Computed values

[r2SCAN] MgAgPdAu in Pmmm: electron-phonon coupling constant λ = 0.121, electrons' mean free path at 300 K = 40.30 nm
[r2SCAN] W3V in Cmcm, on the lattice of Nb3V: electron-phonon coupling constant λ = 0.201, electrons' mean free path at 300 K = 17.86 nm
[r2SCAN] HfIrRhNi in Pmmm: electron-phonon coupling constant λ = 0.314, electrons' mean free path at 300 K = 7.252 nm
[PBEsol] Mo3C2 in C2/m: electron-phonon coupling constant λ = 1.032, electrons' mean free path at 300 K = 2.050 nm
[r2SCAN] Ca2GaSn in Amm2: electron-phonon coupling constant λ = 0.201, electrons' mean free path at 300 K = 10.59 nm
[r2SCAN] NbV2Si6 in C222: electron-phonon coupling constant λ = 0.360, electrons' mean free path at 300 K = 5.513 nm
[PBEsol] TaSn in P213: electron-phonon coupling constant λ = 0.355, electrons' mean free path at 300 K = 6.635 nm
[r2SCAN] HfTi3CN3 in Pm-3m: electron-phonon coupling constant λ = 0.602, electrons' mean free path at 300 K = 4.840 nm
[PBEsol] beta-Sn in I41/amd, +3% uniaxial strain along [110]: electron-phonon coupling constant λ = 0.803, electrons' mean free path at 300 K = 8.570 nm [observed: unstrained Sn (I41/amd): electron–phonon coupling constant 0.6 (by McMillan's formula, inverted McMillan formula from Tc and the Debye temperature)]
[PBEsol] Ga2Zn in C2/m: electron-phonon coupling constant λ = 0.957, electrons' mean free path at 300 K = 7.678 nm
[PBEsol] RuB2-type osmium diboride, (001) in-plane biaxial strain of -2%: electron-phonon coupling constant λ = 0.411, electrons' mean free path at 300 K = 8.236 nm [observed: unstrained OsB2 (orthorhombic, Pmmn): electron–phonon coupling constant 0.41 (ceramic, by McMillan's formula, heat capacity and Tc)]
[r2SCAN] Zr2TaC2 in C2/c: electron-phonon coupling constant λ = 0.337, electrons' mean free path at 300 K = 7.712 nm
[PBEsol] La2CuAu in Amm2, on the lattice of La2PtAu (remark: doubtful): electron-phonon coupling constant λ = 0.676
[r2SCAN] dititanium carbide in P42/mnm: electron-phonon coupling constant λ = 0.382, electrons' mean free path at 300 K = 4.585 nm
[r2SCAN] Ba2Rh2Zn in Immm: electron-phonon coupling constant λ = 0.302, electrons' mean free path at 300 K = 9.243 nm
[r2SCAN] Al5Ge in Cmmm: electron-phonon coupling constant λ = 0.708, electrons' mean free path at 300 K = 11.16 nm
[r2SCAN] Ta3CN2 in Amm2: electron-phonon coupling constant λ = 0.362, electrons' mean free path at 300 K = 8.325 nm
[r2SCAN] molybdenum tetraphosphide in C2/m: electron-phonon coupling constant λ = 0.456, electrons' mean free path at 300 K = 9.845 nm
[r2SCAN] Li2AuGa in F-43m: electron-phonon coupling constant λ = 0.476, electrons' mean free path at 300 K = 10.61 nm
[r2SCAN] VWCN in Pmn21, constrained to the NbWCN lattice (remark: doubtful): electron-phonon coupling constant λ = 0.090, electrons' mean free path at 300 K = 21.69 nm
[r2SCAN] TaHfMo2P4 in Amm2, constrained to the TaNbMo2P4 lattice: electron-phonon coupling constant λ = 0.179, electrons' mean free path at 300 K = 11.43 nm
[PBEsol] Zn3Ag in Cmmm: electron-phonon coupling constant λ = 0.408, electrons' mean free path at 300 K = 15.79 nm [observed: Ag0.25Zn0.75 (alloy, P63/mmc): electron–phonon coupling constant 0.312]
[r2SCAN] SrAg2GaSn in Imm2: electron-phonon coupling constant λ = 0.633, electrons' mean free path at 300 K = 5.085 nm
[r2SCAN] Ti2NbSn in Cmcm: electron-phonon coupling constant λ = 0.492, electrons' mean free path at 300 K = 2.564 nm